{"formula": "hexagonal GaInO3", "case": "+1.6% uniaxial strain parallel to [0001]", "xc": "DFT (PBEsol)", "remark": "without LO-TO splitting", "highest-frequency Γ mode without LO–TO splitting [1/cm]": 628}
{"formula": "hexagonal LaCl3", "sg": "No. 176", "case": "ε_biax = -4.5% in the (0001) plane", "xc": "DFT (PBEsol)", "remark": "without LO-TO splitting", "highest-frequency Γ mode without LO–TO splitting [1/cm]": 268, "measured": "unstrained LaCl3 (P63/m): highest zone-centre phonon = 217 cm⁻¹ (Raman scattering)"}
{"formula": "NbVCS", "sg": "No. 160", "xc": "MACE-MPA-0 (machine-learned potential)", "remark": "without LO-TO splitting", "highest-frequency Γ mode without LO–TO splitting [1/cm]": 398}
{"formula": "WSi", "sg": "No. 221", "xc": "DFT (PBEsol)", "remark": "without LO-TO splitting", "highest-frequency Γ mode without LO–TO splitting [1/cm]": 285}
{"formula": "Al3N2P", "sg": "No. 156", "xc": "PET-MAD-S 1.6 (machine-learned potential)", "remark": "without LO-TO splitting", "highest-frequency Γ mode without LO–TO splitting [1/cm]": 750}
{"formula": "AlIrTi2", "sg": "No. 123", "xc": "DFT (PBEsol)", "remark": "without LO-TO splitting", "highest-frequency Γ mode without LO–TO splitting [1/cm]": 323}
{"formula": "TiSiC2", "sg": "P-4m2", "xc": "PET-OMAD-S (machine-learned potential)", "remark": "without LO-TO splitting", "highest-frequency Γ mode without LO–TO splitting [1/cm]": 747}
{"formula": "nickeline (NiAs)", "case": "-1.5% uniaxial strain parallel to [0001]", "xc": "CHGNet 0.3.0 (machine-learned potential)", "remark": "without LO-TO splitting", "highest-frequency Γ mode without LO–TO splitting [1/cm]": 200}
{"formula": "TiSi2C3", "sg": "No. 156", "case": "ε_biax = +1.5% in the (0001) plane", "xc": "DFT (PBEsol)", "remark": "without LO-TO splitting", "highest-frequency Γ mode without LO–TO splitting [1/cm]": 803}
{"formula": "hexagonal WC", "case": "ε_biax = +2.25% in the (10-10) plane", "xc": "DFT (r2SCAN)", "remark": "without LO-TO splitting", "highest-frequency Γ mode without LO–TO splitting [1/cm]": 598}
{"formula": "NaO3Br", "sg": "No. 160", "xc": "DFT (PBEsol)", "remark": "without LO-TO splitting", "highest-frequency Γ mode without LO–TO splitting [1/cm]": 772}
{"formula": "InGaBP3", "sg": "Imm2", "xc": "DFT (PBEsol)", "remark": "without LO-TO splitting", "highest-frequency Γ mode without LO–TO splitting [1/cm]": 626}
{"formula": "AlB2-type ZrB2", "sg": "P6/mmm", "case": "-2.4% biaxial strain in the (11-20) plane", "xc": "DFT (PBEsol)", "remark": "without LO-TO splitting", "highest-frequency Γ mode without LO–TO splitting [1/cm]": 853}
{"formula": "NbAs", "sg": "No. 109", "xc": "PET-OMAD-S (machine-learned potential)", "remark": "without LO-TO splitting", "highest-frequency Γ mode without LO–TO splitting [1/cm]": 271, "measured": "highest zone-centre phonon = 268.2 cm⁻¹ (non-centrosymmetric body-centred tetragonal (NbAs type), single crystal, 300 K, polarized micro-Raman)"}
{"formula": "Al2AgLa", "sg": "No. 129", "xc": "PET-OMAD-S (machine-learned potential)", "remark": "without LO-TO splitting", "highest-frequency Γ mode without LO–TO splitting [1/cm]": 243}
{"formula": "PbGaY", "sg": "No. 216", "xc": "DFT (PBEsol)", "remark": "without LO-TO splitting", "highest-frequency Γ mode without LO–TO splitting [1/cm]": 160}